Calculated properties

[HSE06+D3] As2Se3 (C2/m), -2% uniaxial strain along [010]: theoretical smallest direct gap = 1.206 eV, energy relative to the unstrained cell = 2.902 meV/atom, uniaxial stress, positive in tension = -1.961 GPa [measured: unstrained As2Se3 (phase not stated): smallest direct gap 2.0 eV (single crystal, 300 K, optical absorption)]
[optB88-vdW] Ge6Se8Sn (R-3): theoretical smallest direct gap = 0.483 eV
[HSE12s] SrCaZnS3 (Cmcm): theoretical smallest direct gap = 3.635 eV
[B1WC] BaO5Ti2 (Pnma), [010] axis strained uniaxially by +0.8%: theoretical smallest direct gap = 4.467 eV
[vdW-DF-cx] TlCu7O4 (C2/m): theoretical smallest direct gap = 0.667 eV
[HSE06@PBE] Mg2NCl (R-3m): theoretical smallest direct gap = 3.742 eV
[HSE06+D3] In3Se2S (P3m1), at 6 GPa: theoretical smallest direct gap = 1.536 eV
[M11] Al2CuLiS2Se2 (C2): theoretical smallest direct gap = 7.987 eV
[GW (G0W0@HSE06)] AgAlSe2 (Ama2): theoretical smallest direct gap = 0.869 eV [measured: AgAlSe2 (I-42d): band gap 2.55 eV]
[HSE12] Ba4O11Zr4 (Amm2): theoretical smallest direct gap = 1.358 eV
[HSE] AgCuGeTe4Zn (I-4), +2% (001) biaxial strain, out-of-plane dimension fixed (remark: doubtful): theoretical smallest direct gap = 0.274 eV
[evGW@r2SCAN] Pb3Se9SrTa2 (P-3m1): theoretical smallest direct gap = 0.857 eV
[GLLB-SC] Cd4HgTe6Zn (P3m1), [0001] axis strained uniaxially by +3%: theoretical smallest direct gap = 0.588 eV
[PBEsol+D3(BJ)] monoclinic Cu2S3Si, [100], [010] shear strain component = +5.4%: theoretical smallest direct gap = 1.418 eV [measured: unstrained Cu2S3Si (Cc): band gap 2.56 eV (powder)]
[HSE06+D3] C4H4O2 (P-1): theoretical smallest direct gap = 5.397 eV
[HSE06+D3] N (C2/m), at 1.5 gigapascals: theoretical smallest direct gap = 9.355 eV [measured: N2 (Pa-3): optical gap 8.5 eV (film, 6 K, VUV absorption)]
[revTPSS] AlO8Sc3Zn2 (R-3m): theoretical smallest direct gap = 3.268 eV
[B1WC] AsBa2CaN (P4/mmm): theoretical smallest direct gap = 0.338 eV
[optB88-vdW] S2Sc2Se (R-3m): theoretical smallest direct gap = 2.170 eV
[AM05] MgAg2ZrSe4 (I-4): theoretical smallest direct gap = 1.967 eV
[DSH] C30H12O4 (P-1), at 6 gigapascals: theoretical smallest direct gap = 2.106 eV [measured: C30H12O4 (P-1): optical gap 2.2 eV (film, UV-vis absorption onset)]
[r²SCAN] Hg3MgS4 (R3m), +2% axial strain along [1-100] at fixed cross-section: theoretical smallest direct gap = 0.286 eV
[HSE] Br5Ca4Sb (C2/m), [010] axis strained uniaxially by +1.5%: theoretical smallest direct gap = 2.319 eV, hole mass (harmonic mean over directions) = 0.590 m_e, energy relative to the unstrained cell = 0.960 meV/atom, uniaxial stress, positive in tension = 0.592 GPa
[r2SCAN0] CdSSe5Zn5 (P3m1), [11-20] axis strained uniaxially by -1.6%: theoretical smallest direct gap = 3.250 eV
[r2SCANh] F5GaZn (Immm): theoretical smallest direct gap = 6.255 eV
[HSE06+D3(BJ)] P4S9 (P2_1/c), [100] axis strained uniaxially by +1%: theoretical smallest direct gap = 3.523 eV
[DD-PBE0] Li2Ti7Nb6O30 (P3), -4.5% uniaxial strain along [1-100], other dimensions held: theoretical smallest direct gap = 4.144 eV
[GGA-PBEsol] CsNaSeTe (P3m1): theoretical smallest direct gap = 0.480 eV
[GW (G0W0@r2SCAN)] Ca2Ag2ZrSe4S (Cm): theoretical smallest direct gap = 1.375 eV
[HSE] GaInO3 (P6_1), [0001] axis strained uniaxially by -2%: theoretical smallest direct gap = 3.666 eV, energy relative to the unstrained cell = 1.664 meV/atom, uniaxial stress, positive in tension = -1.614 GPa [measured: unstrained GaInO3 (β-Ga2O3 type, C2/m): band gap 3.3 eV (approximate)]
[HSE] Y3NbO7 (Pnma): theoretical smallest direct gap = 4.533 eV
[AM05] BAl4P4As (R3m): theoretical smallest direct gap = 0.743 eV